Simulation summary

LaSb2 (Cmce), -2.4% biaxial strain in the (001) plane / DFT (PBEsol) / lattice parameter a: 6.171 Å / cell length b: 6.056 Å / unit cell dimension c: 18.57 Å / theoretical density: 7.319 g cm⁻³ / mean nearest-neighbour distance: 2.998 Å / shortest Sb nearest-neighbour distance: 2.810 Å; vs lab value: LaSb2 (Cmce): a = 6.316, b = 6.197, c = 18.495 Å (powder X-ray diffraction, on the paper's own axes)
Li3AlH6 (R-3), +3% uniaxial strain along [0001] / DFT (PBEsol) / lattice parameter a: 7.888 Å / unit cell dimension c: 9.638 Å / theoretical density: 1.033 g cm⁻³ / mean nearest-neighbour distance: 1.793 Å / shortest H nearest-neighbour distance: 1.745 Å / maximum first-shell H–neighbour separation r_max: 2.067 Å; vs lab value: unstrained Li3AlH6 (R-3): density = 1.02 g/cm³; unstrained Li3AlH6 (rhombohedral, R-3): a = 8.071, c = 9.513 Å (powder, hexagonal setting, quoted experimental data)
rhombohedral AlB5N6 (#155) / PBE+D3(BJ) / lattice parameter a: 4.527 Å / unit cell dimension c: 19.35 Å / theoretical density: 2.395 g cm⁻³ / mean nearest-neighbour distance: 1.486 Å / shortest Al nearest-neighbour distance: 1.730 Å / maximum first-shell Al–neighbour separation r_max: 1.730 Å
AuSi4 (Ccce) / DFT (PBEsol) / lattice parameter a: 5.590 Å / cell length b: 10.14 Å / unit cell dimension c: 5.638 Å / theoretical density: 6.429 g cm⁻³ / mean nearest-neighbour distance: 2.450 Å / shortest Si nearest-neighbour distance: 2.417 Å
triclinic SnGeTeSe (#1) / DFT (PBE) / lattice parameter a: 6.196 Å / cell length b: 6.212 Å / unit cell dimension c: 7.408 Å / theoretical density: 5.593 g cm⁻³ / mean nearest-neighbour distance: 2.750 Å
CsTlSnF6 (P3m1) / DFT (PBE) / lattice parameter a: 6.339 Å / unit cell dimension c: 5.595 Å / theoretical density: 4.861 g cm⁻³ / mean nearest-neighbour distance: 2.212 Å
orthorhombic RbKNiAs2 (#63) / DFT (PBE) / lattice parameter a: 6.667 Å / cell length b: 15.00 Å / unit cell dimension c: 5.796 Å
NiSi3P4 (I-42m), +4.5% uniaxial strain along [110] / DFT-LDA / lattice parameter a: 5.251 Å / unit cell dimension c: 10.09 Å / theoretical density: 3.189 g cm⁻³ / mean nearest-neighbour distance: 2.188 Å / shortest Ni nearest-neighbour distance: 2.139 Å / maximum first-shell Ni–neighbour separation r_max: 2.150 Å; vs lab value: unstrained NiSi3P4 (I-42m): a = 5.16, c = 10.35 Å (diffraction)
rhombohedral Zr2TaNb2N5 (#160), -1.5% (0001) biaxial strain / DFT (PBEsol) / lattice parameter a: 3.102 Å / unit cell dimension c: 39.00 Å / theoretical density: 9.489 g cm⁻³ / mean nearest-neighbour distance: 2.196 Å / shortest Nb nearest-neighbour distance: 2.186 Å / maximum first-shell Nb–neighbour separation r_max: 2.222 Å
wurtzite MgTe, under 3 GPa pressure / DFT (PBEsol) / lattice parameter a: 4.452 Å / unit cell dimension c: 7.233 Å / theoretical density: 4.064 g cm⁻³ / mean nearest-neighbour distance: 2.720 Å / shortest Mg nearest-neighbour distance: 2.720 Å / maximum first-shell Mg–neighbour separation r_max: 2.726 Å; vs lab value: MgTe (wurtzite, P63mc) at ambient pressure: a = 4.54, c = 7.39 Å (298 K); MgTe (β, wurtzite, P63mc) at ambient pressure: density = 3.81 g/cm³
orthorhombic BaTiO3, +1.2% (001) biaxial strain / DFT (PBEsol) / lattice parameter a: 4.008 Å / cell length b: 5.752 Å / unit cell dimension c: 5.674 Å / theoretical density: 5.919 g cm⁻³ / mean nearest-neighbour distance: 2.071 Å / shortest O nearest-neighbour distance: 1.863 Å; vs lab value: BaTiO3 (Amm2): a = 3.99, b = 5.669, c = 5.682 Å (diffraction, on the paper's own axes); unstrained BaTiO3 (tetragonal, P4mm): density = 6.02 g/cm³ (calculated from crystal structure)
orthorhombic Ge2SSe (#26) / rVV10 / lattice parameter a: 3.833 Å / cell length b: 4.483 Å / unit cell dimension c: 11.03 Å / theoretical density: 4.489 g cm⁻³ / mean nearest-neighbour distance: 2.513 Å